Computed values

Compound & Symmetry & Functional & Remark & Result & experiment \\
\hline
MgFe3Cr8O16 & P-4m2 & r2SCANh & the magnetic order is undecided & max. atomic moment 3.30 μB; net magnetization 0.00 T; energetic preference for ferromagnetism over the lowest-lying alternative ordering -45 meV per magnetic atom & - \\
Fe2GeO5 & P-1 & r2SCAN+U & - & max. atomic moment 4.00 μB; net magnetization 0.00 T; energetic preference for ferromagnetism over the lowest-lying alternative ordering -48 meV per magnetic atom & - \\
Gd$_{2}$Ni$_{2}$Cl & No. 187 & r2SCAN+rVV10 & the magnetic order is undecided & max. atomic moment 7.16 μB; net magnetization 1.65 T; magnitude of the spin polarization at the Fermi level 10 %; energetic preference for ferromagnetism over the lowest-lying alternative ordering 2 meV per magnetic atom & - \\
Y4Ga2O & P21/m & DFT (r2SCAN) & the magnetic order is undecided & max. atomic moment 0.06 μB; net magnetization 0.02 T; magnitude of the spin polarization at the Fermi level 24 % & - \\
MnRh$_{4}$ & No. 87 & DFT (r2SCAN) & - & max. atomic moment 3.74 μB; net magnetization 0.00 T; magnitude of the spin polarization at the Fermi level 0.00 %; energetic preference for ferromagnetism over the lowest-lying alternative ordering -97 meV per magnetic atom & - \\
BaLaFeO$_{4}$ & No. 107 & hybrid DFT (HSE06) & - & max. atomic moment 3.90 μB; net magnetization 0.00 T; energetic preference for ferromagnetism over the lowest-lying alternative ordering -184 meV per magnetic atom & - \\
YCoGa$_{2}$ & No. 63 & DFT (r2SCAN) & - & max. atomic moment 0.99 μB; net magnetization 0.00 T; magnitude of the spin polarization at the Fermi level 0.00 %; energetic preference for ferromagnetism over the lowest-lying alternative ordering -16 meV per magnetic atom & - \\
calcite-type vanadium borate & - & DFT (r2SCAN) & - & max. atomic moment 1.60 μB; net magnetization 0.52 T; energetic preference for ferromagnetism over the lowest-lying alternative ordering 11 meV per magnetic atom & saturation moment per atom = 0.362 μB (single crystal, static magnetisation) \\